{"compound": "β-trisilicon tetranitride", "system": "-0.5% uniaxial strain along [0001]", "method": "CHGNet 0.3.0+D3(BJ) (machine-learned potential)", "energy relative to the unstrained cell [meV/atom]": 0.343, "uniaxial stress, positive in tension [GPa]": -2.010}
{"compound": "lead copper oxide PbCuO2", "space_group": "P4/mmm", "method": "DFT-PBEsol", "density of states within about 0.2 eV of the Fermi level [states/eV per atom]": 0.343, "mean Fermi velocity [10⁵ m/s]": 4.577, "shear modulus (Hill average) [GPa]": 49.32, "Young's modulus (Hill average) [GPa]": 130.7, "elastic constant C11 [GPa]": 242.2, "elastic constant C12 [GPa]": 132.6}
{"compound": "lanthanum titanium aluminum oxide LaTiAl2O6", "space_group": "I-42m", "system": "at 1.5 GPa", "method": "DFT-PBE", "volume [Å³ per atom]": 10.2}
{"compound": "L12 GaFe3", "method": "DFT-PBE", "bulk modulus [GPa]": 171}
{"compound": "GaCu2", "space_group": "I4/mmm", "method": "DFT-PBE", "volume [Å³ per atom]": 13.1}
{"compound": "vanadium germanide VGe3", "space_group": "Pm-3n", "system": "+2.4% uniaxial strain along [111]", "method": "MACE-MPA-0 (machine-learned potential)", "energy relative to the unstrained cell [meV/atom]": 2.588, "uniaxial stress, positive in tension [GPa]": 2.392}
{"compound": "intermetallic BaZrNi8Sn2", "space_group": "Cmmm", "system": "-2.25% uniaxial strain along [100]", "method": "MACE-MPA-0 (machine-learned potential)", "volume [Å³ per atom]": 15.7}
{"compound": "CuAu-ordered Ga2AsSb", "system": "+1% biaxial strain in the (001) plane", "method": "PET-OMat-S (machine-learned potential)", "volume [Å³ per atom]": 27.2}
{"compound": "calcium diiodide (CaI2)", "space_group": "Pnnm", "method": "PET-OMAD-S (machine-learned potential)", "volume [Å³ per atom]": 39.7}
{"compound": "Na2GeO2", "space_group": "P212121", "method": "SevenNet-l3i5+D3(BJ) (machine-learned potential)", "formation energy [eV per atom]": -1.57}
{"compound": "indium aluminum antimonide InAlSb2", "space_group": "P-4m2", "method": "r²SCAN+rVV10", "lowest optical phonon at the zone centre (negative if imaginary) [cm⁻¹]": 49.56}
{"compound": "intermetallic PdNi7", "space_group": "Pmmm", "system": "-0.75% biaxial strain in the (001) plane", "method": "DFT-PBE", "density of states within about 0.2 eV of the Fermi level [states/eV per atom]": 1.669, "spin polarisation near the Fermi level [%]": -79.86, "largest spin moment on one atom [μB]": 0.678, "energy relative to the unstrained cell [meV/atom]": 1.374, "mean in-plane stress, positive in tension [GPa]": -2.383}
{"compound": "lithium silver niobium oxide Li2AgNbO4", "space_group": "P-6m2", "system": "at 12 GPa", "method": "rSCAN", "density of states within about 0.2 eV of the Fermi level [states/eV per atom]": 0.172}
{"compound": "niobium molybdenum nitride NbMoN", "space_group": "P3m1", "method": "DFT-PBEsol", "elastic Debye temperature [K]": 493.1}
{"compound": "ZrSiO4", "space_group": "Cmmm", "system": "on the lattice of TiSiO4", "method": "DFT-PBE", "mean distance to the nearest neighbour [Å]": 1.794, "mean distance from the Zr site to its 6 nearest neighbours [Å]": 2.016}
{"compound": "CdP4", "space_group": "P21/c", "method": "DFT (LDA)", "volume [Å³ per atom]": 19.7, "experiment": "volume = 20.67 Å³/atom (diffraction)"}